Calculated properties

the RPA on formation and cohesion (on r²SCAN's orbitals) predicts that L12 MnPt3 (remark: from α-Mn) has a ΔE_f^RPA of -0.51 eV atom⁻¹. the RPA on formation and cohesion (on r²SCAN's orbitals) predicts that orthorhombic barium orthosilicate has a ΔE_f^RPA of -3.30 eV atom⁻¹ and an atomisation energy per atom within the random phase approximation (RPA) of 5.86 eV atom⁻¹. Experimentally, Ba2SiO4 (Pnma) has a formation enthalpy of -2284.9 kJ/mol (298 K). the RPA on formation and cohesion (on r²SCAN's orbitals) gives TiPdGe (space group Pnma) (remark: from hcp Ti) a ΔE_f^RPA of -0.74 eV atom⁻¹. the RPA on formation and cohesion (on r²SCAN's orbitals) predicts that Ca2LaTaO6 (space group P2_1) has a ΔE_f^RPA of -3.42 eV atom⁻¹. the RPA on formation and cohesion (on r²SCAN's orbitals) predicts that YScSi (space group I4/mmm) has a ΔE_f^RPA of -0.70 eV atom⁻¹ and an atomisation energy per atom within the random phase approximation (RPA) of 4.92 eV atom⁻¹. the RPA on formation and cohesion (on r²SCAN's orbitals) gives ε-dititanium nitride (remark: from hcp Ti) a ΔE_f^RPA of -1.31 eV atom⁻¹. In experiments on Ti2N (P42/mnm), the formation enthalpy is -397.4 kJ/mol, or -1.373 eV/atom (handbook value quoted as experimental). the RPA on formation and cohesion (on r²SCAN's orbitals) predicts that LaCu3Ru4O12 (space group Im-3) has a ΔE_f^RPA of -1.27 eV atom⁻¹. the RPA on formation and cohesion (on r²SCAN's orbitals) gives CsK2Sb (space group Fm-3m) a ΔE_f^RPA of -0.539 eV atom⁻¹.